First-principles data

crystal, space group, case, method, result, measured
ordered AuIn0.5Al0.5SSe, #5, -, DFT-PBEsol, transverse speed of sound in a polycrystal 1.238 km/s; elastic Debye temperature 144.8 K, -
NiSi2, Fm-3m, -2.25% biaxial strain in the (110) plane, CHGNet 0.3.0 (machine-learned potential), "energy relative to the unstrained cell -1.152 meV/atom; mean in-plane stress, positive in tension -1.066 GPa", -
Y-In compound YIn3, #194, -, r2SCAN+SOC, volume 24.7 Å³/atom, YIn3 (Pm-3m): volume = 24.33 Å³/atom (diffraction)
NaGaAs (sodium gallium arsenide), #12, pressure: 1.5 GPa, HSE12, calculated band gap 0.97 eV, -
ScAl2Si2 (scandium aluminum silicide), #164, -, r2SCAN-L, formation energy -0.31 eV/atom, -
Ba2CaCl6, P-62m, -, DFT-HSE06, calculated smallest direct gap 5.476 eV, -
InGaSSe2, #9, (010)-plane biaxial strain: -1%, DFT-HSE06, calculated smallest direct gap 2.123 eV, -
Au-In-Sn compound Au2In3Sn, #160, -, DFT-HSE06, calculated band gap 0.00 eV, -